| formula | symmetry | method | volume [A^3/atom] | lab value |
|---|---|---|---|---|
| SiB3N3H4 | P21/c | r2SCAN+rVV10 | 10.6 | - |
| CaThBe2Si2 | P-3m1 | DFT-r2SCAN | 19.1 | - |
| Ti-Zn-Al compound TiZnAl | Cmmm | DFT-r2SCAN | 15.3 | - |
| AgBrCl | I4/mmm | r2SCAN+rVV10 | 26.1 | - |
| DyGa3 | Pm-3m | DFT-r2SCAN | 18.9 | volume 19.48 Å³/atom (diffraction) |
| AlGaN<sub>4</sub>P<sub>2</sub> | P1 | DFT-HSE06 | 13.1 | - |
| SrMoO2N | Pmma | DFT-r2SCAN | 12.5 | - |
| F<sub>6</sub>O<sub>11</sub>Tc<sub>4</sub> | P-1 | DFT-r2SCAN | 13.7 | - |